Simulation summary

DFT-r2SCAN predicts that tetragonal ordered Ba0.8Ca0.2O (I4/m, no. 87) has a formation energy from the elements of -2.79 eV atom⁻¹.

DFT-HSE06 gives tetragonal NaAgCdSiTe4 (I-4, no. 82) (cell parameters taken from NaAgZnSiTe4) (remark: without LO-TO splitting) a highest phonon wavenumber at q = 0 (without LO–TO splitting) of 376 cm^-1.

PBEsol+U gives trigonal CaLaPt2Zn2 (P-3m1, no. 164) (cell parameters taken from SrLaPt2Zn2) (remark: doubtful) a DOS within ~0.2 eV of EF of 0.603 states/eV per atom.

MS-B86bl gives AuCu4 (I4/m) a DOS within ~0.2 eV of EF of 0.298 states/eV per atom.

DFT-PBEsol predicts that monoclinic LiAgIn2Se2S2 (C2, no. 5) has a bulk modulus B of 44 GPa.

DFT-HSE06 predicts that monoclinic MgHg5S5Se (Cm, no. 8) has a calculated band gap of 0.74 eV.

MACE-MPA-0 (machine-learned potential) gives monoclinic YRh (P21/m, no. 11) a maximum zone-centre phonon frequency ω_max of the modelled cell of 165.8 cm^-1.

r2SCAN+rVV10 gives Sn2Mo2SSe7 (P3m1) a ρ of 6.179 g/cm3, a nearest-neighbor distance averaged over all atoms of 2.615 angstrom, an a-axis lattice constant of 3.516 angstrom, a length of lattice vector c of 25.46 angstrom and an average Sn-site bond length (6 nearest neighbors) of 2.678 angstrom.

DFT-r2SCAN predicts that tetragonal W3Cr5 (P4/mmm, no. 123) (cell parameters taken from V3Cr5) (remark: without LO-TO splitting) has a highest phonon wavenumber at q = 0 (without LO–TO splitting) of 383 cm^-1.

DFT-r2SCAN predicts that ZnCd5Se6 (C2) has a formation energy referenced to the P6222 phases of ZnSe and CdSe of 6.250 meV per atom.

DFT-PBEsol gives tetragonal TiZrSb (I4mm, no. 107) a DOS within ~0.2 eV of EF of 1.008 states/eV per atom, an average Fermi velocity of 2.494 10⁵ m/s, a G_Hill of 63.14 GPa, an E_Hill of 161.2 GPa, an elastic stiffness c11 of 177.7 GPa and an elastic stiffness c12 of 101.5 GPa.

sX-LDA gives Cs3InP2 (Ibam) a calculated smallest valence-to-conduction band gap at the same k-point of 0.763 eV.

DFT-PBEsol gives NbGaF6 (P312) (+1.6% biaxial strain in the (0001) plane) an average ε∞ of 2.485, a static refractive index n(0) averaged over directions of 1.577 and a birefringence Δn (ne − no) of 0.050.

LMBJ gives orthorhombic InCl (Cmcm, no. 63) ((001) in-plane biaxial strain of -0.75%) a calculated smallest valence-to-conduction band gap at the same k-point of 1.653 eV.

DFT-HSE06 predicts that AlSn3Cu2 (Fmm2) (remark: without LO-TO splitting) has a highest phonon wavenumber at q = 0 (without LO–TO splitting) of 171 cm^-1.

Measurements on Zr2Si (I4/mcm) find a volume of 19.39 Å³/atom (diffraction). AM05 predicts that Zr2Si (I4/mcm) has an atomic volume of 18.8 Å3/atom.